Simulation summary

r²SCAN+D3(BJ) gives AuCu (Pm-3m) (-1.2% biaxial strain in the (001) plane) a density of states within about 0.2 eV of the Fermi level of 0.292 states/eV per atom and a mean Fermi velocity of 11.13 10⁵ m/s.

HSE06 gives LiOsBr6 (R-3m) (at 1 GPa) a volume of 33.7 Å³/atom.

PBEsol predicts that CaPd2SiP (I4mm) (+0.5% uniaxial strain along [100]) has a volume of 16.6 Å³/atom.

PBEsol gives HfPbS3 (R3c) (-1.6% biaxial strain in the (0001) plane) a calculated smallest direct gap of 1.185 eV.

LDA predicts that HfN4RuTiZr (P2/m) (+4.5% biaxial strain in the (001) plane, other dimensions held) has a density of states within about 0.2 eV of the Fermi level of 0.822 states/eV per atom.

PBEsol predicts that Al3Ru4Ta (Cmmm) has a calculated band gap of 0.00 eV.

PBEsol predicts that Sc2AlNbO7 (C2/m) (C2/m order with 0% unlike pairs) has a median energy of the optical transitions of 7.716 eV and an energy relative to the Cm order of 84.81 meV/atom.

PBEsol predicts that CsK3S2 (Ibam) has an energy relative to the P-4m2 order of -10.15 meV/atom.

PET-OMat-S (machine-learned potential) gives GePtSiV (P4mm) (remark: without LO-TO splitting) a highest zone-center phonon frequency of 303 cm-1.

HSE06+D3 predicts that alpha-perfluoromethane (C2/c) (at 1.5 GPa) has a longest distance from F to its first shell of neighbours of 1.325 Å and a change in volume of -12.71 %.

rVV10 predicts that CoTaTe5 (Cmcm) has a calculated band gap of 0.00 eV.

r2SCAN gives Cd2RhV5 (P-4m2) a formation energy of 0.17 eV/atom.

AM05 gives Ca6NZn2 (Fm-3m) (remark: doubtful) a density of states within about 0.2 eV of the Fermi level of 0.853 states/eV per atom.

PBEsol predicts that UNiSb (P63/mmc) (remark: doubtful: this method may have relaxed the cell to another structure than the given one) has a density of 12.74 g/cm³, a mean distance to the nearest neighbour of 2.759 Å, a lattice constant a of 4.765 Å, a lattice constant c of 5.549 Å and a mean distance from the Ni site to its 11 nearest neighbours of 2.935 Å.

r2SCAN predicts that Al3GaIr2Zr2 (Cm) (+3% biaxial strain in the (010) plane) has a density of states within about 0.2 eV of the Fermi level of 0.398 states/eV per atom, an energy relative to the unstrained cell of 17.71 meV/atom and a mean in-plane stress, positive in tension of 5.172 GPa.

PBEsol gives Pt5Yb (Cm) (+2% biaxial strain in the (001) plane) (remark: doubtful: the average over energy may be far from the value at the Fermi level itself, and can even change the other way) a density of states within about 0.2 eV of the Fermi level of 3.230 states/eV per atom.

DD-RSH-CAM gives Ga2MgN4Sn (Pmm2) (-3.6% uniaxial strain along [010], other dimensions held) a calculated smallest direct gap of 2.189 eV.

PBEsol predicts that CoLa2Ru3Zn4 (P-4m2) has a density of states within about 0.2 eV of the Fermi level of 1.155 states/eV per atom and a largest spin moment on one atom of 0.674 μB.

HSE06 predicts that Ba3SrGe2O6 (P-3m1) (+2% biaxial strain in the (10-10) plane, other dimensions held) has a mean distance to the nearest neighbour of 2.146 Å, a shortest distance from O to its first shell of neighbours of 1.841 Å and a longest distance from O to its first shell of neighbours of 1.849 Å.

HSE06 predicts that Hf4NbN4 (I4/m) has a lowest optical phonon at the zone centre (negative if imaginary) of 123.8 cm⁻¹.

r2SCAN gives Mn2Ti7 (C2/m) (-1.6% biaxial strain in the (001) plane) a lattice constant a of 9.914 Å, a lattice constant b of 2.992 Å, a lattice constant c of 9.706 Å, a density of 5.420 g/cm³, a mean distance to the nearest neighbour of 2.507 Å and a shortest distance from Ti to its first shell of neighbours of 2.443 Å.

rVV10 gives CO2-III (Cmce) (at 2 GPa) a volume of 12.3 Å³/atom. Measurements on CO2 (Pa-3) at ambient pressure find a volume of 14.82 Å³/atom (150 K, diffraction).

LDA gives Ag3Ba8Cu3Zn2 (P1) a density of states within about 0.4 eV of the Fermi level of 0.685 states/eV per atom.

r2SCAN predicts that Co2Ge2PdPt (Amm2) (at 4.5 GPa) has a density of states within about 0.4 eV of the Fermi level of 0.429 states/eV per atom and a largest spin moment on one atom of 1.700 μB.

r2SCAN predicts that sodium monoxide (Fd-3m) has a volume of 40.9 Å³/atom. Experimentally, Na2O (Fm-3m) has a volume of 14.25 Å³/atom (diffraction).

PBEsol predicts that CdPbSe2 (P6_3mc) (-4.5% uniaxial strain along [11-20], other dimensions held) has a mean electron effective mass of 0.24 m_e.

MACE-MPA-0 (machine-learned potential) predicts that Ba3Ta2CrO9 (P-3m1) has a bulk modulus of 62 GPa.

MACE-MPA-0 (machine-learned potential) predicts that Ta2NbW8 (C2/m) (remark: without LO-TO splitting) has a highest zone-center phonon frequency of 237 cm-1.

PET-OMat-S (machine-learned potential) gives ZrCrW (P-4m2) (remark: without LO-TO splitting) a highest zone-center phonon frequency of 313 cm-1.

HSE06 gives Pb3CdS4 (Pmn21) a volume of 25.6 Å³/atom.

HISS predicts that CrWZr10 (P-1) (+1.6% biaxial strain in the (001) plane) has a calculated band gap of 0.00 eV.

HSE06 predicts that AlBa2Zn (Imm2) (-2.25% biaxial strain in the (100) plane) has a mean in-plane stress, positive in tension of -1.411 GPa.